crystal, symmetry, measured, theory, mean atomic volume [Å³/atom]
hexagonal intermetallic Cs2K2PdPt, No. 187, -, r2SCAN, 35.4
α-TiNI, -, volume = 20.68 Å³/atom (diffraction), r2SCAN, 21.7
bracewellite (CrO(OH)), -, CrO(OH) (Pmn21): volume = 7.70 Å³/atom (diffraction), r2SCAN+U+rVV10, 8.1
La2O2(CO3), Ama2, -, PBE, 14.6
TaB2, P-6m2, TaB2 (P6/mmm): volume = 8.90 Å³/atom (diffraction), r2SCAN, 10.0
W3AsTe5, R-3m, -, r2SCAN+rVV10, 24.6
triclinic C6H4O4S2, No. 1, -, r2SCAN+D4, 12.1
CsKMnFe4O9, Cmcm, -, r2SCANh, 13.3